DFT results

| compound | space group | system | theory | remark | result | measured |
|---|---|---|---|---|---|---|
| Sn7Mo3Se6 | P-6m2 | - | r2SCAN+rVV10 | - | atomic volume 24.0 Å³ per atom | - |
| cubic CdSe | F-43m, #216 | - | r2SCAN+rVV10 | - | net magnetization 0.00 μ_B/atom | - |
| orthorhombic antiperovskite Ba3GeO | - | temperature: 300 | Boltzmann equation in PET-MAD, on a structure that the potential relaxed and DFT didn't | - | mean LTC at 300 K (phonon Boltzmann equation, machine-learned force field) 1.11 W m⁻¹ K⁻¹; lattice thermal conductivity (LTC) along the highest-LTC direction, MLFF-based BTE, 300 K 1.24 W m⁻¹ K⁻¹; min. principal κ_L (300 K, BTE, MLIP) 1.02 W m⁻¹ K⁻¹; ratio of κ_L along the most conductive direction to that along the least conductive at 300 K (Boltzmann transport, ML interatomic potential) 1.22; isotropic average of κ_l at 300 K in the absence of isotopic disorder (MLFF-based Boltzmann transport calculation) 1.11 W m⁻¹ K⁻¹; mean ratio of phonon linewidth to phonon frequency at 300 K from the Boltzmann equation with MLIP force constants 5.6 % | thermal conductivity = 0.77 W/(m K) (polycrystal, 80.4% dense, 300 K, less the electrons' part, laser flash) |
| RbKCu2H4 | Imm2 | - | r²SCAN | - | theoretical energy band gap 1.58 eV | - |
| LiMgSb | P6_3mc, #186 | - | HSE | - | theoretical energy band gap 1.60 eV | - |
| ZrTc2Zn | Fm-3m | - | GGA-PBEsol | - | mass density 9.54 g/cm3; total DOS at the Fermi energy 0.91 per eV per atom | - |
| ZnHfF6 | P312, #149 | - | r²SCAN | - | net magnetization 0.00 μ_B/atom | - |
| NaLiCO3 | P6_3/m, #176 | - | HSE06+D3 | - | theoretical energy band gap 6.75 eV | - |
| Li9Cu4Cl7 | P4/mmm, #123 | - | optB86b-vdW | - | theoretical energy band gap 0.00 eV | - |
| Ga3IrTeS2 | Cm, #8 | - | r2SCAN+rVV10 | without LO-TO splitting | maximum zone-center phonon frequency (no LO-TO splitting) 344 cm-1 | - |
| LiBeSb | P6_3mc, #186 | - | DD-r2SCANH with spin-orbit coupling | - | theoretical energy band gap 1.25 eV | - |
| PbIn2S4 | Pnma, #62 | temperature: 300 | Boltzmann equation in PBEsol | - | PBEsol-BTE average phonon linewidth normalized by frequency at 300 K 10.5 % | - |
| rock-salt MgSe | Fm-3m | - | perturbation theory for the dielectric response (r2SCAN) | - | optical dielectric constant entering the Fröhlich polaron model 5.76 | - |
| CoCuBe2 | I4/mmm | - | r²SCAN | - | logarithmic average phonon frequency ω_log in r2SCAN 29.1 meV; λ⟨ω²⟩ (r2SCAN) 389 meV² | - |
| SiTe | R3m, #160 | NSP calculation | r2SCAN+rVV10 | - | mass density 5.22 g/cm3; energy of cohesion 3.42 eV per atom; total DOS at the Fermi energy 0.031 per eV per atom | - |
| KLiBr2 | R-3m | - | HSE | - | theoretical smallest direct band-gap energy E_g,dir 5.67 eV | - |
| chalcopyrite CuBS2 | - | - | r2SCAN+rVV10 | - | m*_DOS,e 0.47 m₀; electron effective mass in the lightest direction 0.37 m₀; heaviest principal electron mass 0.77 m₀; energy of the next band above the CBM at the same k-point, relative to the CBM 1.22 eV; DOS effective mass m_d* for holes 0.91 m₀; lowest hole effective mass in any crystal direction 0.87 m₀ | - |
| Li4MnZr2Cl12 | Cmmm | - | PBEsol, at 300 K with vibrations | - | PBEsol volume at 300 K including vibrational effects 22.18 Å³ per atom | - |
| BiClF2 | P-3m1, #164 | - | the Bethe-Salpeter equation (on r2SCAN's bands) | - | BSE binding energy of the lowest singlet exciton 0.701 eV; energy offset ΔE of the lowest optically bright exciton from the lowest singlet state 0.000 meV; total oscillator strength per unit volume of the lowest-energy bright exciton 14.43 per nm³; f_osc (first bright exciton, optimal polarization) 43.3 per nm³; energy of the lowest singlet exciton relative to the lowest triplet 151.0 meV | - |
| CdIn2Se4 | P-42m, #111 | - | r2SCAN+rVV10 | - | mass density 5.46 g/cm3; energy relative to the most stable decomposition products -21 meV/atom; energy of cohesion 3.20 eV per atom | density = 5.54 g/cm³ (direct experimental density, not x-ray) |
| CaCuSbF | P4/nmm, #129 | - | GGA-PBEsol | - | electrical resistivity of a square nanowire 8 nm wide at 300 K 30.1 μΩ·cm | - |
| CdZnSi2O6 | C2/c, #15 | - | G0W0@r2SCAN, before the exciton | - | theoretical G0W0 band gap without excitonic effects 5.64 eV | - |
| Li17Nb3Rh2Te8 | P4/nmm | wavelength: 633, thickness: 10 | GGA-PBEsol | - | lowest plasma energy ħω_p over all polarisations 0.00 eV; intermediate principal plasma energy normalized to the largest 1; optical reflectivity at a wavelength of 633 nm 24 %; −ε_1/ε_2 at 633 nm 0.00; color coordinate L* 58; a* (+ red, − green) -3 | - |
| LaRh | P2_13, #198 | - | r2SCAN+rVV10 | - | atomic volume 24.2 Å³ per atom | - |
| KCoTiO4 | Pma2 | - | r2SCAN+rVV10 | - | mass density 3.90 g/cm3; energy relative to the most stable decomposition products 18 meV/atom; energy of cohesion 5.56 eV per atom | - |
| LaRh2Si2 | I4/mmm, #139 | - | r²SCAN | - | bulk resistivity at room temperature 24.1 μΩ·cm | - |
| Ta2H7SiAs3O18 | P1, #1 | - | r²SCAN | - | atomic volume 11.1 Å³ per atom | - |
| C11b Zr2Cu | - | - | r²SCAN | - | signed spin polarisation of the current (majority +, minority −) 0.0 %; smallest principal value of the plasma frequency tensor 3.41 eV; largest principal plasma frequency 4.00 eV; ρλ 16.2 10⁻¹⁶ Ω m²; ρ × λ (best axis) 14.1 10⁻¹⁶ Ω m²; resistivity–mean free path product along the least favorable axis 23.4 10⁻¹⁶ Ω m² | - |
| LiPbSn2 | P4/mmm, #123 | - | r²SCAN | - | theoretical energy band gap 0.00 eV | - |
| Li6B3Sb | C2/m, #12 | - | r2SCAN, from the Fermi surface | - | average plasma frequency 4.16 eV | - |
| Ba2Mo3As3 | P-6m2, #187 | - | GGA-PBEsol | - | theoretical energy band gap 0.00 eV | - |
| ZrTiN2 | I4_1/amd, #141 | - | r²SCAN | - | net magnetization 0.00 μ_B/atom | - |